Calculated properties

rhombohedral barium iron titanium oxide BaFe₂TiO₆ (#146) (constrained to the BaFe₂HfO₆ lattice) was studied in DFT-r2SCAN, where its net spin moment equals 0.0 μB per atom.
cubic intermetallic MnNiAlSn (#216) was studied in DFT-PBE, where its net spin moment equals 0.9 μB per atom.
Within DFT (LDA), rhombohedral manganese iron cadmium germanide Mn₂Fe₄CdGe (#166) (remark: doubtful) is found to have a net spin moment of 0.5 μB per atom.
Within optB88-vdW, Cr2PtSe2Te4 (P3m1) (+3% biaxial strain in the (0001) plane) is found to have a net spin moment of 0.6 μB per atom.
Within PW91, hexagonal Y166 (#191) (+1.2% uniaxial strain parallel to [0001]) is found to have a net spin moment of 1.0 μB per atom.
Within DFT (LDA), cubic intermetallic Nb₂CoAl (#216) is found to have a net spin moment of 0.0 μB per atom.
MnCoS2 (R-3m) (on the lattice of FeCoS2) was studied in DFT-PBEsol, where its net spin moment equals 1.0 μB per atom.
Within DFT-PBE, ZrV3O8 (C2/m) (-3% uniaxial strain along [010], other dimensions held) is found to have a net spin moment of 0.2 μB per atom.
Within DFT-PBE, CuNiF4 (Cmmm) (+1.5% uniaxial strain along [100]) (remark: doubtful) is found to have a net spin moment of 0.2 μB per atom.
Within DFT-r2SCAN, rhombohedral bismuth rhodium chromium oxide BiRh₂CrO₆ (#146) is found to have a net spin moment of 0.3 μB per atom.
trigonal nickel zinc niobium oxide Ni₃ZnNb₂O₉ (#158) was studied in DFT-r2SCAN, where its net spin moment equals 0.0 μB per atom.
trigonal Co₂NBr (#156) was studied in DFT-r2SCAN, where its net spin moment equals 1.0 μB per atom.
hexagonal intermetallic TiMn₂ (#194) (+2.4% biaxial strain parallel to (0001), zero out-of-plane strain) was studied in DFT-r2SCAN (remark: doubtful: it relaxed to a cell whose proportions differ from the given one's by over 8%), where its net spin moment equals 1.6 μB per atom.
MgCu2O4 (Fd-3m) was studied in DFT-r2SCAN, where its net spin moment equals 0.6 μB per atom.
Measurements on Fe0.5Ni0.5 (alloy, Fm-3m) find a saturation moment per atom of 1.69 μB (experimental value quoted from Swartzendruber et al.). cubic intermetallic FeNi (#221) was studied in DFT (LDA), where its net spin moment equals 1.7 μB per atom.
hexagonal molybdenum rhenium selenide MoReSe₄ (#187) was studied in rev-vdW-DF2, where its net spin moment equals 0.1 μB per atom.
Within DFT-r2SCAN, orthorhombic platinum mercury vanadium oxide Pt₂HgV₂O₈ (#70) is found to have a net spin moment of 0.0 μB per atom.
Within DFT-PBE, orthorhombic hafnium vanadium ruthenium arsenide Hf₂VRu₃As₃ (#46) is found to have a net spin moment of 0.2 μB per atom.
An ultrathin sheet of manganese iron bromide MnFeBr₄ (in-plane uniaxial ε = +1%, ⊥ shortest lattice translation) was studied in RPBE, where its net spin moment equals 1.5 μB per atom.
half-Heusler VFeSb (constrained to the NbFeSb lattice) was studied in DFT-r2SCAN, where its net spin moment equals 0.0 μB per atom.
Experimentally, SrRuO3 (Pnma) has a saturation moment per atom of 0.32 μB. cubic monostrontium ruthenate (#221) was studied in DFT-PBEsol, where its net spin moment equals 0.3 μB per atom.
Within DFT (LDA), orthorhombic bismuth ruthenium iron oxide Bi₂RuFeO₆ (#25) (remark: doubtful) is found to have a net spin moment of 0.3 μB per atom.
Within PBE+U, Li2Co3VO8 (R-3m) is found to have a net spin moment of 0.0 μB per atom.
Experiment gives EuRu4P12 (Im-3) a saturation moment per atom of 0.253 μB (filled skutterudite, 5 K, at 5 T, only about 60% of Eu orders, impurity phases suspected). Within DFT (LDA), skutterudite EuRu₄P₁₂ is found to have a net spin moment of 0.4 μB per atom.